Computed values

Compound  Theory  Atomic volume [Å³ per atom]  experiment
B1 MgO  PET-OMat-S (machine-learned potential)  10  volume = 9.34 Å³/atom (diffraction)